1. BaVO2H [P4/mmm]: GGA-PBEsol lattice constant a 3.921 Å, lattice constant c 3.933 Å, density 6.076 g/cm³, mean distance to the nearest neighbour 2.124 Å
2. rhombohedral TiIn₂KCl₆ [R3, no. 146], -3% uniaxial strain along [1-100]: r²SCAN magnetic moment 0.10 μB per atom
3. tetragonal Ru₈W [I4/mmm, no. 139]: r²SCAN elastic constant C33 483.9 GPa, elastic constant C44 235.2 GPa, Poisson's ratio (Hill average) 0.276, longitudinal speed of sound in a polycrystal 6.522 km/s, transverse speed of sound in a polycrystal 3.629 km/s, elastic Debye temperature 501.4 K
4. TiNbRu2Co2 [Imm2], +1.5% biaxial strain in the (010) plane: HSE12s volume 13.7 Å³ per atom
5. orthorhombic InAg₆Cu₂ [Immm, no. 71]: SevenNet-l3i5 (machine-learned potential) lowest optical phonon at the zone centre (negative if imaginary) 63.66 cm⁻¹
6. rhombohedral FeTlH₆ [R-3, no. 148]: PBEsol+DMFT (remark: not the ground state) largest lasting moment of a d shell in the paramagnet 2.286 μB, largest instantaneous moment of a d shell 2.533 μB
7. rhombohedral Bi₂PbS₄ [R-3m, no. 166], -3% biaxial strain in the (0001) plane: r²SCAN calculated band gap 1.22 eV
8. tetragonal ZrLa₄N₅ [I4/m, no. 87]: r²SCAN density of states within about 0.2 eV of the Fermi level 0.196 states/eV per atom, shear modulus (Hill average) 76.73 GPa, Young's modulus (Hill average) 194.9 GPa, elastic constant C11 245.1 GPa, elastic constant C12 95.81 GPa, elastic constant C13 91.06 GPa
9. tetragonal InK₂H₅ [P4/mmm, no. 123]: GGA-PBEsol elastic constant C33 62.38 GPa, elastic constant C44 9.61 GPa, Poisson's ratio (Hill average) 0.252, longitudinal speed of sound in a polycrystal 3.638 km/s, transverse speed of sound in a polycrystal 2.095 km/s, elastic Debye temperature 268.4 K
10. PtAg3 [P63/mmc], started as Cmcm: GGA-PBEsol density of states within about 0.2 eV of the Fermi level 0.297 states/eV per atom, shear modulus (Hill average) 31.60 GPa, Young's modulus (Hill average) 87.67 GPa, energy relative to the I4/mmm structure 163.4 meV/atom, Poisson's ratio (Hill average) 0.387, longitudinal speed of sound in a polycrystal 3.759 km/s
11. monoclinic Pt₃CrSe₈ [C2/m, no. 12]: r²SCAN+rVV10 density of states within about 0.4 eV of the Fermi level 0.223 states/eV per atom, spin polarisation near the Fermi level 9.33 %, largest spin moment on one atom 3.018 μB
12. orthorhombic Au₂SrBa₃O [Cmmm, no. 65]: vdW-DF3-opt2 density of states within about 0.4 eV of the Fermi level 0.717 states/eV per atom
13. hexagonal CrTiWC₃ [P-6m2, no. 187], P-6m2 order with 0% unlike pairs: r²SCAN-L magnetic moment 0.04 μB per atom
14. monoclinic UCs₂O₂Br₄ [C2/m, no. 12]: PBEsol+U mean electronic relative permittivity 3.160, long-wavelength refractive index (mean over directions) 1.778
15. cubic GaFePdHf [F-43m, no. 216]: PBEsol+SOC (remark: not the ground state) density of states within about 0.2 eV of the Fermi level 0.484 states/eV per atom, largest spin moment on one atom 1.024 μB, largest orbital moment on one atom, in size 0.025 μB
16. rhombohedral Al₂Mn₅C₃ [R-3m, no. 166]: r²SCAN density of states within about 0.2 eV of the Fermi level 0.342 states/eV per atom, spin polarisation near the Fermi level -32.21 %, largest spin moment on one atom 2.663 μB
17. orthorhombic SnTi₈GeN₄O₂ [Imm2, no. 44], -3.6% biaxial strain in the (001) plane: r²SCAN lattice constant a 2.930 Å, lattice constant b 22.47 Å, lattice constant c 5.417 Å, density 6.167 g/cm³, mean distance to the nearest neighbour 2.141 Å, shortest distance from O to its first shell of neighbours 2.177 Å
18. rhombohedral CdHgSTe [R3m, no. 160]: Stillinger-Weber (force field) shear modulus (Hill average) 20.70 GPa, Young's modulus (Hill average) 54.72 GPa, elastic constant C11 79.94 GPa, elastic constant C12 38.38 GPa, elastic constant C13 34.39 GPa, elastic constant C33 85.67 GPa
19. face-centered cubic Pt: EAM (force field) longitudinal speed of sound in a polycrystal 4.111 km/s, transverse speed of sound in a polycrystal 1.700 km/s, elastic Debye temperature 231.9 K; vs measured: longitudinal speed of sound = 3.96 km/s (298 K), transverse speed of sound = 1.747 km/s (cubic, 0 K), Debye temperature = 230 K (approximate value)
20. rhombohedral SnSi₈C [R3m, no. 160], -2.4% uniaxial strain along [11-20], other dimensions held: HSE calculated band gap 0.00 eV
21. trigonal Al₂MgGeO₆ [P-3m1, no. 164], -2.4% biaxial strain in the (0001) plane: r²SCAN calculated band gap 1.17 eV
22. trigonal W₅Se₆Te₄ [P-3m1, no. 164], on the lattice of Pt5Se6Te4: r²SCAN+rVV10 density of states within about 0.4 eV of the Fermi level 0.880 states/eV per atom, shear modulus (Hill average) 30.02 GPa, Young's modulus (Hill average) 78.53 GPa, elastic constant C11 91.14 GPa, elastic constant C12 35.84 GPa, elastic constant C13 73.47 GPa
23. monoclinic Cu₂Ni₂CoRh [Cm, no. 8]: HSE density of states within about 0.2 eV of the Fermi level 0.354 states/eV per atom, spin polarisation near the Fermi level -22.57 %, largest spin moment on one atom 2.200 μB
24. tetragonal NiPdCo₅Fe₇ [P4mm, no. 99]: r²SCAN magnetic moment 2.19 μB per atom